Calculated properties

mBJ gives InBN2 (R3m) a hole mass (harmonic mean over directions) of 0.501 m_e. DFT-PBE gives La2MgMoO6 (R-3) a volume of 12.8 Å³ per atom. MACE-MPA-0 (machine-learned potential) predicts that Ru6Rh7Co (P3m1) has a bulk modulus of 304 GPa. DFT-PBEsol gives γ′-Fe3NiN a density of states at the Fermi level of 1.163 states/eV per atom, a spin polarisation near the Fermi level of -35.22 % and a largest spin moment on one atom of 2.248 μB. DFT-PBE predicts that ilmenite-type zinc tin trioxide (R-3) has an energy of formation of -1.49 eV per atom. DFT-PBE predicts that IrCuF8 (Imm2) has a largest spin moment on one atom of 1.185 μB. Experiment gives unstrained CaTiO3 (orthorhombic perovskite, Pnma) a band gap of 3.5 eV. DFT-PBEsol gives CaTiO3 (Pm-3m) (on the lattice of SrTiO3) a calculated band gap of 1.82 eV. PBE+U gives Mn3FeGe2O8 (Imma) a largest spin moment on one atom of 4.620 μB.